r2SCAN gives LaScTa₂O₈ [C2] (on the lattice of LaLuTa2O8) a lowest zone-center optical phonon frequency (negative if imaginary) of 58.29 cm^-1. HSE06 predicts that In₄N₂PSb [P3m1] has a volume per atom of 21.9 Å³/atom. PET-MAD-S 1.6 (machine-learned potential) gives Rb2KAt3 [P-3m1] a lowest zone-center optical phonon frequency (negative if imaginary) of 27.77 cm^-1. r2SCAN+SOC predicts that Ta₂Mo₂CN [P-3m1] has a DOS near EF (about ±0.2 eV) of 0.546 states/eV per atom. SCAN+rVV10 gives Heusler FeCo₂Ga (-1.5% uniaxial strain along [111]) a volume per atom of 11.1 Å³/atom. When unstrained FeCo2Ga (Fm-3m) is measured, the volume is 11.80 Å³/atom (diffraction). HSE06 gives Pd₆Cu₂AgZn₃ [P-1] a theoretical VBM–CBM gap of 0.00 eV. vdW-DF-cx gives WSe₃ [Pm-3m] (+2.4% biaxial strain in the (001) plane) (remark: doubtful) a strain energy per atom of 16.26 meV per atom. PBEsol gives delafossite CuAlO2 [R-3m] a lowest zone-center optical phonon frequency (negative if imaginary) of 153.7 cm^-1, a lattice thermal conductivity at 300 K, averaged over x, y and z of 63.26 W/mK, a κL (⊥ c, 300 K) of 56.25 W/mK, a κL,c(300 K) of 77.27 W/mK and a direction-averaged lattice contribution to the thermal conductivity at 300 K with every element isotopically pure of 64.21 W/mK. In experiments on it, the thermal conductivity is 3.5 W/(m K) (delafossite, 298 K, bulk material) and the thermal conductivity is 3.5 W/(m K) (delafossite, 298 K). HISS gives FeCuN [P4/nmm] (at 12 GPa) a net spin moment of 1.49 μ_B/atom. r2SCAN predicts that Sr₄TeSe₃ [R-3m] has a theoretical density of 4.569 g/cm^3, an average distance from each atom to its closest neighbor of 3.174 Å, a unit-cell parameter a of 4.509 Å, a c-axis length of 44.28 Å and an average nearest-neighbor distance at the 6-coordinate Sr site of 3.192 Å. PBEsol predicts that Mg2CdZnO4 [P-4m2] has a K0 of 123 GPa. PET-OMAD-S (machine-learned potential) predicts that La₂YLuPSbBi₂ [Pm] has a Hill shear modulus of 21.07 GPa, an aggregate Young's modulus Y (VRH) of 55.92 GPa, a largest normal-mode wavenumber at the simulation cell's Brillouin-zone center of 210.0 cm^-1, an energy relative to the composition-weighted average of La₂Y₂PSbBi₂ and La₂Lu₂PSbBi₂ in their P2/m forms of -0.010 meV per atom, a VRH Poisson's ratio of 0.327 and a longitudinal sound velocity vl (polycrystalline) of 3.274 km s⁻¹. r2SCAN gives AgCuIn₂Se₄ [I-4] (+3% shear strain between [001] and [100]) a lowest zone-center optical phonon frequency (negative if imaginary) of 38.94 cm^-1. r2SCAN+D3(BJ)-ATM gives RbIF₆ [R-3m] a lowest zone-center optical phonon frequency (negative if imaginary) of -98.27 cm^-1, a mean clamped-ion dielectric constant of 2.314, a polarization-averaged long-wavelength refractive index of 1.521 and a birefringence (ne − no) of 0.033. LDA predicts that InBi [P4/nmm] has a volume per atom of 28.6 Å³/atom. As measured, it has a volume of 29.88 Å³/atom (diffraction). HSE06 gives InAl₅As₃P₃ [P3m1] (-1% biaxial strain in the (0001) plane) a theoretical VBM–CBM gap of 1.14 eV.